{"formula": "TaNb3Ru2Si4", "sg": "Cm", "xc": "PET-OMat-S (machine-learned potential)", "formation energy from the elements [eV per atom]": -0.63}
{"formula": "NiAgPd2In2", "sg": "P3m1", "case": "(11-20) biaxial strain, ε = +2%", "xc": "r²SCAN", "out-of-plane strain normal to (11-20) [%]": -1.880}
{"formula": "9R perovskite barium metasilicate", "xc": "HSE06", "computed band gap [eV]": 5.40}
{"formula": "β-lithium phosphate", "case": "uniaxial ε_[100] = -3%, ε_⊥ = 0", "experimental value": "unstrained Li3PO4 (Pnma): optical gap 8.37 eV (single crystal, 78 K, optical absorption edge at K = 100 cm-1)", "xc": "evGW@r2SCAN", "computed minimum direct band gap [eV]": 10.46}
{"formula": "Ga5Al3P8", "sg": "Amm2", "case": "uniaxial ε_[001] = -3%, ε_⊥ = 0", "xc": "HSE06", "computed minimum direct band gap [eV]": 2.009, "ΔE vs. the undeformed cell [meV atom⁻¹]": 8.296, "stress along the uniaxial loading direction (positive for tension) [GPa]": -4.313}
{"formula": "Ti3Co2Cu2Al", "sg": "Pmm2", "xc": "SCAN+rVV10", "N(E) within ~0.2 eV of E_F [states/eV per atom]": 0.716, "spin polarization near E_F [%]": -3.00, "largest atomic spin magnetic moment [μB]": 1.512}
{"formula": "La2Fe17", "sg": "R-3m", "case": "(0001) biaxial strain, ε = +1%", "xc": "PBEsol", "out-of-plane strain normal to (0001) [%]": -1.024}
{"formula": "V2Sn3Se10", "sg": "P-3m1", "case": "at 8 GPa", "xc": "rVV10", "total magnetic moment per atom [Bohr magnetons per atom]": 0.16}
{"formula": "HfZrPd12In2", "sg": "I4/mmm", "xc": "HSE06", "formation energy from the elements [eV per atom]": -0.87}
{"formula": "W2Ru5Ir", "sg": "Amm2", "xc": "HSE06", "computed band gap [eV]": 0.00}
{"formula": "Lu5Mn2C7", "sg": "Cmmm", "xc": "PBE", "cell length a [Å]": 7.652, "b-axis length [Å]": 13.97, "lattice parameter c [Å]": 3.363}
{"formula": "double perovskite strontium copper tungstate", "xc": "r²SCAN", "N(E) within ~0.2 eV of E_F [states/eV per atom]": 0.291}
{"formula": "AuGaGeSe4", "sg": "I-4", "xc": "HSE06", "computed minimum direct band gap [eV]": 1.645, "orientationally averaged effective hole mass (harmonic average) [m₀]": 0.301}
{"formula": "CrAsSiO", "sg": "Pmmn", "case": "spins parallel", "xc": "PBEsol", "total magnetic moment per atom [Bohr magnetons per atom]": 0.94}
{"formula": "Pb3SeOI2", "sg": "Cm", "xc": "HSE06", "computed minimum direct band gap [eV]": 2.278}
{"formula": "Mn2FeCoO4", "sg": "I-4", "xc": "PBEsol", "remark": "not the ground state", "volumetric mass density [g/cm³]": 5.146, "average nearest-neighbor distance ⟨d_NN⟩ [Å]": 1.952, "cell length a [Å]": 4.513, "lattice parameter c [Å]": 9.148, "average distance from the O site to its 4 nearest neighbors [Å]": 1.963}
{"formula": "Sr3PbCu2O6", "sg": "P-1", "case": "P-1 atomic arrangement with 39% mixed pairs", "xc": "r²SCAN", "computed band gap [eV]": 0.00}
{"formula": "In5GaP4Sb2", "sg": "Cm", "case": "(001) biaxial strain, ε = +0.8%", "xc": "PBEsol", "cell volume per atom [A^3/atom]": 27.5}
{"formula": "TiAl4", "sg": "I4/m", "xc": "r²SCAN", "N(E) within ~0.2 eV of E_F [states/eV per atom]": 0.609, "G_Hill [GPa]": 47.51, "VRH Young's modulus [GPa]": 123.8, "elastic stiffness constant C11 [GPa]": 139.0, "elastic stiffness constant C12 [GPa]": 101.2, "elastic stiffness constant C13 [GPa]": 72.88}
{"formula": "CsKNaP", "sg": "P-3m1", "xc": "r²SCAN", "cell volume per atom [A^3/atom]": 35.0}
{"formula": "Ba4PtNi", "sg": "C2/m", "xc": "r2SCAN+rVV10", "formation energy from the elements [eV per atom]": -0.27}
{"formula": "RbCuWO4", "sg": "I-4", "case": "(001) biaxial strain, ε = -1.5%", "xc": "HSE06", "computed band gap [eV]": 3.18}
{"formula": "ZnAg3", "sg": "Pm-3m", "xc": "PBEsol", "N(E) within ~0.2 eV of E_F [states/eV per atom]": 0.266, "average Fermi velocity [10⁵ m/s]": 11.79, "G_Hill [GPa]": 33.80, "VRH Young's modulus [GPa]": 92.45, "elastic stiffness constant C11 [GPa]": 139.1, "elastic stiffness constant C12 [GPa]": 104.9}
{"formula": "ZrTeFI", "sg": "R3m", "xc": "LDA", "formation energy from the elements [eV per atom]": -1.91}
{"formula": "cubic cadmium telluride", "experimental value": "band gap 1.5 eV (bulk)", "xc": "B3LYP", "computed minimum direct band gap [eV]": 1.766}
{"formula": "LiLaPt2Al2", "sg": "P-3m1", "xc": "PET-MAD-S 1.6 (machine-learned potential)", "cell volume per atom [A^3/atom]": 18.8}
{"formula": "Fe2CoGe", "sg": "F-43m", "case": "+2% uniaxial strain along [001]", "xc": "PBEsol", "computed band gap [eV]": 0.00}
{"formula": "C4H6S4", "sg": "P2_1/c", "xc": "HSE06+D3(BJ)", "computed band gap [eV]": 1.85}
{"formula": "C14H8S2", "sg": "P21/c", "xc": "HSE06+D3(BJ)", "compression modulus [GPa]": 11}
{"formula": "Zr3AlO", "sg": "Cmcm", "case": "(001) biaxial strain, ε = +1.5%", "xc": "HSE06", "computed band gap [eV]": 0.00}
{"formula": "V2Cr4C3N3", "sg": "P3m1", "xc": "PBEsol", "remark": "without LO-TO splitting", "highest phonon wavenumber at q = 0 (without LO–TO splitting) [1/cm]": 779}
{"formula": "ZnS", "sg": "P3m1", "case": "-1.6% biaxial strain in the (11-20) plane", "experimental value": "unstrained ZnS (zinc blende, F-43m): band gap 3.7 eV", "xc": "GLLB-SC", "computed minimum direct band gap [eV]": 3.697}